First-principles data

According to r2SCANh, BN in P-6m2 has a calculated largest spacing between adjacent energy levels near the Fermi level of 5.667 eV and a calculated HOMO-LUMO energy gap ΔEHL of 5.667 eV. Experimentally, BN (P-6m2) has an optical gap of 6.04 eV (deep-UV cryogenic micro-photoluminescence of the exciton).
According to HSE03, substitutional Br on the S site in a sheet of GeS (site fraction 1/16) (remark: doubtful) has a M_tot per cell of 1 Bohr magnetons.
According to DFT (PBEsol), Li4Ti2SiGeO10 in P-4m2 has a formation energy of -2.6 eV atom⁻¹.
According to MACE-MPA-0 (machine-learned potential), Al2InYO6 in R3, No. 146 has a formation energy of -2.8 eV atom⁻¹.
According to DFT (PBEsol), a (111) slab of fluorite-type CoSi2 in Fm-3m, No. 225 (9.2 Å slab) has an E_vac − EF of 5.2 eV. As measured, CoSi2 (Fm-3m) has a work function of 4.55 eV (polycrystal).
According to DFT (PBEsol), a (110) slab of bcc Fe in Im-3m, No. 229 (5.9 Å slab) has an E_surf of 2.9 J/m^2. When Fe (bcc, Im-3m) is measured, the mean surface energy is 2.1 J/m².
According to DFT (PBE), a (001) slab of GdN in Fm-3m, No. 225 (15.0 Å slab) has an E_surf of 0.9 J/m^2.
According to DFT (PBE), a (110)-oriented film of AlAs (ca. 12 Å thick, outermost arsenic exchanged for antimony) has a conduction band minimum below the vacuum level of 4.2 eV.
According to PBE+D3(BJ), Al3In2AsSb4 in R3m, No. 160 (remark: doubtful: it includes the strain energy of another functional's geometry) has a formation energy of 0.0 eV atom⁻¹.
According to HSE06@PBE, ordered GeS0.5Se0.5 in P2_1/m, No. 11 has a calculated energy band gap of 1.7 eV. As measured, GeS0.5Se0.5 (alloy, Pnma) has a band gap of 1.38 eV (polarised absorption and photoreflectance).
At the DFT (PBEsol) level, a (001) slab of HfO2 in Pbca, No. 61 (15.1 Å slab) shows a valence band maximum below the vacuum level of 7.2 eV.
According to DFT (LDA), Ni2CaSi2 in I4/mmm, No. 139 has a density of states within about 0.2 eV of the Fermi energy of 0.595 states/eV per atom.
According to DFT (PBE), substitutional Fe on the Cu site (next to 1 Au, 1 Cu and 6 Sn) in Sn4Cu3Au in P-3m1, No. 164 (site fraction 1/12) has a density of states within about 0.4 eV of the Fermi energy of 0.372 states/eV per atom, a spin polarization P close to the Fermi level of -16.05 %, a M_tot per cell of 1.642 Bohr magnetons and a maximum site-projected spin moment of 1.747 Bohr magnetons.
At the DFT (PBEsol) level, AlPtCo2 in I4/mmm, No. 139 shows a lowest optical phonon frequency at Γ (imaginary shown as negative) of 157.1 cm^-1.
At the DFT (r2SCAN) level, a (010) slab of PdPtGe2 in Pmn2_1, No. 31 (11.4 Å slab) shows a density of states within about 0.2 eV of the Fermi energy of 0.297 states/eV per atom.
At the DFT (r2SCAN) level, AuTa2Zr in Ama2, No. 40 shows a calculated energy band gap of 0.0 eV.
At the DFT (PBE) level, a neutral missing O atom (site 5 of 5) in Hg3Pd7Ba2O14 in C2/m, No. 12 (26 atoms per supercell) shows a density of states within about 0.4 eV of the Fermi energy of 0.262 states/eV per atom.
According to DFT (r2SCAN), neutral He at an interstitial site in ordered In0.2Ga0.8N in I-4, No. 82 (30-atom simulation cell, with respect to the elemental phases) has a formation enthalpy of 2.2 eV.
At the DFT (PBEsol) level, a (0001) slab of hexagonal Gd2O3 (5.8 Å slab) shows a conduction band minimum below the vacuum level of 2.9 eV. In the lab, Gd2O3 (Ia-3) shows an electron affinity of 2.5 eV.
According to PET-OMat-S (machine-learned potential), ordered NiS0.5Se0.5 in P-6m2, No. 187 has a bulk modulus B0 of 119 GPa.
At the WC level, AlB2-type ZrB2 shows a density of states within about 0.2 eV of the Fermi energy of 0.100 states/eV per atom.
At the PBE+D4 level, a (010) slab of BiSbO4 in Cmmm, No. 65 (7.4 Å slab) shows a valence band maximum below the vacuum level of 6.3 eV.
According to DFT (PBEsol), the (11-20) surface of LiCuHBr in R3m (3.8 Å film) has a conduction band minimum below the vacuum level of 2.5 eV.
According to PBE+D3(BJ), substitutional C on the N site (site 1 of 2) in Li4H3ZnN3 in Imm2, No. 44 (8.33% C doping) has a M_tot per cell of 1 Bohr magnetons and a maximum site-projected spin moment of 0.544 Bohr magnetons.
According to PBE0, a neutral missing Mg atom (site 1 of 2) in SnMg2SiN4 in I-4, No. 82 (32 atoms per supercell) has a calculated largest spacing between adjacent energy levels near the Fermi level of 1.394 eV, a calculated HOMO-LUMO energy gap ΔEHL of 1.171 eV, a M_tot per cell of 2 Bohr magnetons and a maximum site-projected spin moment of 0.352 Bohr magnetons.
At the DFT (PBEsol) level, a neutral missing F atom (next to 3 Ca and 1 Cd) in CdCaF4 in R-3m, No. 166 (24-atom simulation cell, with respect to the elemental phases) shows a formation enthalpy of 5.2 eV.
According to PET-OMat-S (machine-learned potential), neutral H at an interstitial site in Cu (27-atom simulation cell, with respect to the elemental phases) has a formation enthalpy of 0.4 eV.
According to DFT (r2SCAN), SnSi2Ge3 in P3m1, No. 156 (remark: doubtful: the gap is so narrow that the bands may be crossed or inverted) has a calculated energy band gap of 0.1 eV.
According to PBEsol+D3(BJ), Na substituting for Ca in CaLi2 in I41/amd (1 in 8) (remark: doubtful: it includes the strain energy of another functional's geometry) has a substitutional energy of 0.2 eV.
At the DFT (r2SCAN) level, Li2GaAlO4 in C2/m shows an average electron effective mass of 0.48 m₀.
At the SCAN level, a neutral Te-on-Pb antisite in a sheet of PbSiCTe (36-atom cell, from the pure elements) (remark: doubtful: it includes the strain energy of another functional's geometry) shows a formation enthalpy of 0.1 eV.
At the PBE+D3(BJ) level, neutral Te on the Se site (next to 3 Nb) in WNbSe2Te2 in P3m1, No. 156 (24-atom simulation cell, with respect to the elemental phases) shows a formation enthalpy of 0.7 eV.